Computed values

GGA-PBEsol run on Mn₂Fe₂PdNi₁₁ (Amm2), +2% biaxial strain in the (100) plane finished: net magnetic moment μ = 1.21 Bohr magnetons per atom
RPBE run on CrVO₄ (chromium vanadate) (Cmmm) finished: net magnetic moment μ = 0.50 Bohr magnetons per atom
SCAN run on Fe₂TaNbO₈ (Imm2) (remark: not the ground state) finished: net magnetic moment μ = 0.83 Bohr magnetons per atom
PBE+U run on Gd₅Ni₂Al₂ (Pbam) finished: net magnetic moment μ = 4.11 Bohr magnetons per atom
GGA-PBE run on HfV₃N₄ (Cmmm) (remark: doubtful) finished: net magnetic moment μ = 0.17 Bohr magnetons per atom
optB88-vdW run on CsCl-type MnRh finished: net magnetic moment μ = 2.03 Bohr magnetons per atom
LDA+U run on MgNiFe4O8 (R3m) (remark: not the ground state) finished: net magnetic moment μ = 1.57 Bohr magnetons per atom; vs expt.: MgNiFe4O8 (alloy, Fd-3m): saturation moment per atom = 0.2132 μB (nanostructure, 5 K, SQUID saturation magnetization)
GGA-PBEsol run on VO2 (I41/amd) finished: net magnetic moment μ = 0.33 Bohr magnetons per atom
GGA-PBEsol run on Mn5NiSnGe (Amm2), -1.5% uniaxial strain along [001] finished: net magnetic moment μ = 1.10 Bohr magnetons per atom
GGA-PBEsol run on TaVS₂Se₂, ultrathin sheet, on the lattice of TaNbS2Se2 finished: net magnetic moment μ = 0.20 Bohr magnetons per atom
AM05 run on CrCuAs (P6̄2m) (remark: not the ground state) finished: net magnetic moment μ = 1.28 Bohr magnetons per atom
GGA-PBE run on Fe7Ni (Im-3m), -1.5% uniaxial strain along [110] finished: net magnetic moment μ = 2.23 Bohr magnetons per atom
LDA+U run on MnNiF₄ (Cmmm) finished: net magnetic moment μ = 0.50 Bohr magnetons per atom
GGA-PBEsol run on Co₃Ni (P2/m), +0.5% uniaxial strain along [001] finished: net magnetic moment μ = 1.37 Bohr magnetons per atom
GGA-PBEsol run on MnZnO₂ (P3m1), spins ferromagnetic finished: net magnetic moment μ = 1.24 Bohr magnetons per atom
DFT-LDA run on D03 Mn₃Ga, on the lattice of Ru3Ga finished: net magnetic moment μ = 1.51 Bohr magnetons per atom; vs expt.: Mn3Ga (cubic D0_3, Fm-3m): saturation moment per atom = 0.133 μB (film, 300 K, on V-buffered MgO, possible atomic disorder)
GGA-PBEsol run on PdCo₂B (Pnma) (remark: doubtful) finished: net magnetic moment μ = 0.60 Bohr magnetons per atom
GGA-PBE run on Y3MnCo2 (I41/amd) finished: net magnetic moment μ = 0.00 Bohr magnetons per atom
GGA-PBE run on V₃MoO₆ (R3), +2.4% uniaxial strain along [0001] (remark: doubtful) finished: net magnetic moment μ = 0.31 Bohr magnetons per atom
r²SCAN run on FePt2Ni (P4/mmm), at 4.5 GPa finished: net magnetic moment μ = 1.28 Bohr magnetons per atom
r2SCAN+rVV10 run on CoPdCuIn (F-43m), at 4 GPa finished: net magnetic moment μ = 0.50 Bohr magnetons per atom
r²SCAN run on Cu₃Co₃WO₈ (R3̄m) finished: net magnetic moment μ = 0.53 Bohr magnetons per atom
DFT-LDA run on InVTe4 (P2/m), +0.75% biaxial strain in the (001) plane finished: net magnetic moment μ = 0.00 Bohr magnetons per atom
DFT-LDA run on Cr₂Se₃ (chromium(III) selenide) (R3̄) finished: net magnetic moment μ = 0.00 Bohr magnetons per atom
GGA-PBE run on ZrVN₂ (P3̄m1) finished: net magnetic moment μ = 0.28 Bohr magnetons per atom
r²SCAN run on K₃Ca₂VO₆ (Fddd) finished: net magnetic moment μ = 0.00 Bohr magnetons per atom
GGA-PBEsol run on VSe₂ (vanadium diselenide), ultrathin sheet (remark: doubtful) finished: net magnetic moment μ = 0.08 Bohr magnetons per atom
PBE+U run on Eu₁₂Rh₆Pb (Im3̄) finished: net magnetic moment μ = 4.54 Bohr magnetons per atom
GGA-PBEsol run on FeCo₂Ni (P6̄m2) finished: net magnetic moment μ = 1.53 Bohr magnetons per atom
GGA-PBE run on Ti₃Mn₃Sn₂ (P6̄m2), -0.5% uniaxial strain along [0001] (remark: doubtful) finished: net magnetic moment μ = 0.66 Bohr magnetons per atom
GGA-PBEsol run on FeBiBr (Pmn2₁) finished: net magnetic moment μ = 0.72 Bohr magnetons per atom
GGA-PBE run on LiCaVF6 (P-31c), on the lattice of LiCaInF6 finished: net magnetic moment μ = 0.22 Bohr magnetons per atom